{"compound": "C5BCl2MnO5", "space_group": "Fdd2", "method": "r2SCAN+D3(BJ)", "mean atomic volume [A^3/atom]": 16.6, "experiment": "volume 17.30 Å³/atom (173 K, diffraction)"}
{"compound": "SiCl4", "space_group": "I-43m", "system": "at 0.5 gigapascals", "method": "SevenNet-l3i5+D3(BJ) (machine-learned potential)", "mean atomic volume [A^3/atom]": 30.7}
{"compound": "In4NPAs2", "space_group": "P3m1", "system": "at 1 gigapascals", "method": "PET-MAD-S 1.6 (machine-learned potential)", "mean atomic volume [A^3/atom]": 23.9}
{"compound": "Ni3CoSi8", "space_group": "Cmmm", "system": "under biaxial strain of +1.5% in the (010) plane", "method": "DFT (r2SCAN)", "mean atomic volume [A^3/atom]": 12.9}